{"formula": "tetragonal LaCoSb2(101) surface", "sg": "P4/nmm", "case": "slab: large", "xc": "learned potential, on a structure that it relaxed and DFT didn't", "adsorption energy of C by a learned potential, on a structure that it relaxed and DFT didn't [eV]": 2.35, "adsorption energy of O by a learned potential, on a structure that it relaxed and DFT didn't [eV]": -1.54, "adsorption energy of C less that of O by a learned potential, on a structure that it relaxed and DFT didn't [eV]": 3.886}
{"formula": "cubic ordered Sr0.25Ca0.75O", "sg": "Pm-3m", "xc": "hybrid DFT (HSE06)", "calculated least direct gap [eV]": 5.02, "calculated band gap with spin-orbit coupling [eV]": 4.98}
{"formula": "tetragonal Cu7Be", "sg": "P4/mmm", "xc": "DFT (r2SCAN)", "magnetic moment [μB per atom]": 0.00}
{"formula": "Li3Ni4SbO8", "sg": "C2/m", "xc": "hybrid DFT (HSE06)", "calculated least direct gap [eV]": 3.28}
{"formula": "tetragonal Rb4OBr2", "sg": "I4/mmm", "xc": "r2SCAN+rVV10", "elongation of the equilibrium shape": 1, "flatness of the equilibrium shape": 1.46, "share of the equilibrium shape on its main form of face [%]": 45, "mean surface energy of the equilibrium shape [J/m²]": 0.18, "formation energy of a 5 nm particle [eV per atom]": -1.557}
{"formula": "La2Ni", "sg": "Pnma", "case": "(010) surface, no spin", "xc": "DFT (r2SCAN)", "work function [eV]": 2.71}
{"formula": "Ir16ZnSi15", "sg": "Cm", "xc": "DFT (r2SCAN)", "density [g/cm³]": 13.22, "energy above competing phases [meV/atom]": 16, "cohesive energy [eV/atom]": 6.49, "states at Fermi level [per eV per atom]": 0.30}
{"formula": "Li2HgSiTe4", "sg": "I-42m", "xc": "the study of doping limits (r2SCAN, against HSE06's band edges)", "n-type doping limit below the conduction-band bottom [eV]": 0.396, "p-type doping limit above the valence-band top [eV]": 0.75}
{"formula": "orthorhombic manganese germanium nitride", "case": "pH: 7", "xc": "a Pourbaix diagram (r2SCAN, with tabulated energies of ions and oxides)", "driving force to decompose in water at pH 7 and 1.23 V [eV per atom]": 2.67, "share of its atoms other than O and H that dissolve or leave as gas at pH 7 and 1.23 V [%]": 75, "volume of the solids with oxygen that it turns into at pH 7 and 1.23 V, over its own": 0.6}
{"formula": "tetragonal MnPd5S(001) surface", "sg": "P4/mmm", "xc": "the study of adsorption in HSE06+D4 (starting from r2SCAN+rVV10's structures)", "adsorption energy of CO by HSE06+D4 [eV]": -1.70}
{"formula": "orthorhombic Sc4ZrN5(010) surface", "sg": "Immm", "xc": "DFT (r2SCAN)", "remark": "on (010), N next to Sc, H to N", "energy of NH3's fragments side by side in r2SCAN [eV]": -0.30}
{"formula": "monoclinic MgCl6", "sg": "C2/m", "xc": "r2SCAN+rVV10", "bulk modulus [GPa]": 18}
{"formula": "Sr12Al14O33", "sg": "I-4", "case": "interstitial Se", "xc": "r2SCAN, against HSE06's band edges", "defect's acceptor level, above the valence-band top [eV]": 1.35, "defect's deepest level, from the nearer band edge [eV]": 1.35}
{"formula": "tetragonal YZrRu2(112) surface", "sg": "P4/mmm", "xc": "DFT (r2SCAN)", "surface energy [J/m²]": 2.07}
{"formula": "tetragonal Cu8TlAl27As18Se18", "sg": "P-4m2", "xc": "HSEsol", "calculated band gap [eV]": 1.15}
{"formula": "Ca2Pt6Ge", "sg": "C2/m", "xc": "the RPA on formation and cohesion (on r2SCAN's orbitals)", "formation energy by the RPA [eV per atom]": -0.72, "cohesive energy by the RPA [eV per atom]": 5.22}
{"formula": "rhombohedral magnesium trifluoromethanesulfonate", "sg": "R-3", "xc": "HSE06+D3", "calculated band gap [eV]": 8.93}
{"formula": "orthorhombic LiWSbO6", "sg": "Pna2_1", "xc": "hybrid DFT (HSE06)", "calculated band gap [eV]": 4.16}
{"formula": "monoclinic HfTi5C3(111) surface", "sg": "C2/m", "xc": "DFT (r2SCAN)", "surface energy [J/m²]": 2.49}
{"formula": "orthorhombic aluminum monosulfide", "sg": "Pnnm", "xc": "DFT (r2SCAN)", "density [g/cm³]": 2.11, "energy above competing phases [meV/atom]": 63, "cohesive energy [eV/atom]": 4.25}
{"formula": "ZnTiNb2O8", "sg": "C2/c", "xc": "r2SCAN+rVV10", "volume [Å³ per atom]": 10.9}
{"formula": "orthorhombic HfTi3N", "sg": "Pmn2_1", "xc": "DFT (r2SCAN)", "formation energy [eV per atom]": -0.84}
{"formula": "tetragonal Mg7Hg4Zn4GeS16", "sg": "I-4", "xc": "r2SCANh", "calculated band gap [eV]": 1.20}
{"formula": "Tm3Mg2Al", "sg": "P-3m1", "case": "(12-32) surface", "xc": "DFT (r2SCAN)", "work function [eV]": 3.37}